Sr2CaMoO6 (space group Fm-3m)
functional: DFT-PBE
calculated minimum direct energy gap: 2.117 eV
expt.: Sr2CaMoO6 (P21/c): optical gap = 2.7 eV (at room temperature, from the onset of optical absorption)

Ga2TeSe (space group P-3m1), +1.5% uniaxial strain along [1-100]
functional: PBE0
calculated minimum direct energy gap: 1.689 eV
expt.: GaTe0.5Se0.5 (alloy, monoclinic, C2/m): band gap = 1.8 eV (nanostructure, photoluminescence)

WZ indium arsenide, -1.5% biaxial strain in the (0001) plane
functional: B3PW91
calculated minimum direct energy gap: 0.537 eV
expt.: InAs (wurtzite, P63mc): band gap = 0.48 eV (nanostructure, 10 K, polarized photocurrent spectroscopy)

ScYO3 (space group R-3c)
functional: HSE06+D3(BJ)
calculated minimum direct energy gap: 4.951 eV